crystal, symmetry, case, method, remark, result, measured
Cd4Pb4S7Se, Cm, -, PET-MAD-S 1.6 (machine-learned potential), -, ΔH_f -0.65 eV atom⁻¹, -
HfO4Zr, Pmmn, -, DFT-LDA, -, computed minimum direct band gap 4.164 eV, -
Ge2Ir3SiTi3, P3, -, GGA-PBEsol, -, ΔH_f -0.82 eV atom⁻¹, -
O9Pb3SnTi2, Cm, -, GGA-PBE, -, shortest O nearest-neighbour distance 1.735 Å; longest O–X distance (X = first-shell neighbor) 2.072 Å, -
AsGa2In2N3, Pm, "ε_[100] = +1.5%, uniaxial", HSE, "doubtful: the step to a band edge, which was taken from another method's bands, may not hold here", computed band gap E_g 0.00 eV, -
Bi2CaO6Sn, R-3, +1.5% biaxial strain parallel to (0001), GGA-PBE, -, mean atomic volume 16.0 A^3/atom, -
Ba4BiSb, I4mm, -2.4% biaxial strain parallel to (001), PET-MAD-S 1.6 (machine-learned potential), -, strain energy per atom 7.915 meV per atom; mean in-plane stress σ_∥ (positive = tensile) -1.249 GPa, -
GeO4Si, Cmmm, -, r²SCAN, -, electron effective mass 0.36 m0, -
YLuO3, P3m1, +1.6% uniaxial strain along [0001], GW (G0W0 from PBE), doubtful: the result may have an error that comes from the set-up or the analysis, computed minimum direct band gap 4.408 eV, -
SiGe, C2/m, -0.75% biaxial strain in the (100) plane, PBE0@PBE, -, computed band gap E_g 1.62 eV, "Si0.5Ge0.5 (alloy, amorphous): optical gap = 1.43 eV (film, hydrogenated a-Si,Ge:H, about 50 at.% Ge, magnetron sputtered, Tauc plot)"
AsGa3P2, Imm2, in the In3P2As lattice, MACE-MPA-0 (machine-learned potential), -, bulk modulus K 18 GPa, -
orthorhombic tridymite (silica), C2221, -, r²SCAN, doubtful: it includes the strain energy of another functional's geometry, ΔH_f -3.05 eV atom⁻¹, "SiO2 (alpha quartz, P3121): formation enthalpy = -910.94 kJ/mol"
AlGaIn2O6, R3, -, GGA-PBEsol, -, a-axis lattice constant 5.209 Å; unit cell dimension c 13.59 Å; crystallographic density D_x 6.588 g/cm³; avg. NN distance r_NN 1.958 Å; shortest O nearest-neighbour distance 1.893 Å; longest O–X distance (X = first-shell neighbor) 2.272 Å, -
CGePb2, P-4m2, under +1.5% shear between [001] and [100], GGA-PBE, -, density of states N(E) averaged over approximately E_F ± 0.2 eV 0.336 states/eV per atom; strain energy per atom 0.444 meV per atom; shearing stress (τ) 0.369 GPa, -
CoCu3, Fm-3m, in the Cu3Al lattice, GGA-PBEsol, -, density of states N(E) averaged over approximately E_F ± 0.2 eV 1.494 states/eV per atom; mean Fermi speed 1.697 10⁵ m/s; spin polarisation of the electronic states near the Fermi level -76.49 %; maximum site-projected spin moment 1.469 μ_B, -
Ge3Mo2Si5W2, Pm, -, GGA-PBEsol, -, density of states N(E) averaged over approximately E_F ± 0.4 eV 0.166 states/eV per atom, -
CsK, Pm-3m, -1% biaxial strain in the (001) plane, PET-OMat-S (machine-learned potential), -, strain energy per atom -0.522 meV per atom; mean in-plane stress σ_∥ (positive = tensile) 0.032 GPa, -
Al2GaIn3N6, P3m1, "ε_[0001] = -2%, uniaxial", GGA-PBEsol, -, directional harmonic mean hole mass ⟨1/m_h*⟩⁻¹ 0.360 m0; strain energy per atom 3.982 meV per atom; uniaxial stress (tension positive) -4.669 GPa, -
cubic Mn3Ga, Fm-3m, -, GGA-PBEsol, not the ground state, total magnetic moment per atom 0.79 μB per atom, "Mn3Ga (cubic D0_3, Fm-3m): saturation moment per atom = 0.133 μB (film, 300 K, on V-buffered MgO, possible atomic disorder)"
B2 AuZn, Pm-3m, +1% biaxial strain parallel to (001), PET-MAD-S 1.6 (machine-learned potential), -, frequency of the lowest Γ-point optical mode (negative values denote imaginary frequencies) 127.3 cm^-1, -
CuAlCr4S8, F-43m, -, rSCAN, -, maximum site-projected spin moment 2.788 μ_B, "ordered moment = 2.2 μB (for Cr, 2 K, powder neutron diffraction)"
GeTe (germanium telluride), -, "2D form, +2% equibiaxial in-plane strain", GGA-PBEsol, -, frequency of the lowest Γ-point optical mode (negative values denote imaginary frequencies) 56.51 cm^-1, -
CdMgO4Pb2, Pm, -, GGA-PBE, doubtful, directional harmonic mean hole mass ⟨1/m_h*⟩⁻¹ 2.709 m0, -
Ge3N8Sn3, P-6, +1.2% biaxial strain parallel to (0001), HSE06@PBE, -, computed band gap E_g 1.55 eV, -
CNNb2, P4/nmm, "ε_[001] = -2.4%, uniaxial", r²SCAN, -, mean atomic volume 10.8 A^3/atom, -
alpha-tantalum hemicarbide, P-3m1, +2% biaxial strain parallel to (0001), PET-OMat-S (machine-learned potential), -, strain energy per atom 14.83 meV per atom; mean in-plane stress σ_∥ (positive = tensile) 8.245 GPa, -
CN3V2W2, Pmm2, +1% biaxial strain parallel to (001), GGA-PBEsol, -, a-axis lattice constant 2.778 Å; unit cell dimension b 2.847 Å; unit cell dimension c 9.616 Å; crystallographic density D_x 11.43 g/cm³; avg. NN distance r_NN 2.113 Å; shortest W nearest-neighbour distance 2.101 Å, -
GeSi3, P-4m2, -, PET-MAD-S 1.6 (machine-learned potential), -, mean atomic volume 20.8 A^3/atom, -
OSiTi2, Cmmm, -, TPSS, -, computed band gap E_g 0.00 eV, -
GeN4Si2, Pm, "ε_[001] = +1.6%, uniaxial", GGA-PBEsol, -, longest Ge–X distance (X = first-shell neighbor) 1.845 Å; average lateral strain -0.472 %, -
δ′-Ti2N, I41/amd, "+1.6% biaxial strain in the (001) plane, other dimensions held", GGA-PBE, -, avg. NN distance r_NN 2.049 Å; shortest N nearest-neighbour distance 2.049 Å; longest N–X distance (X = first-shell neighbor) 2.114 Å, -
CrO6W, Cmm2, -, PET-OMat-S (machine-learned potential), -, mean atomic volume 13.6 A^3/atom, -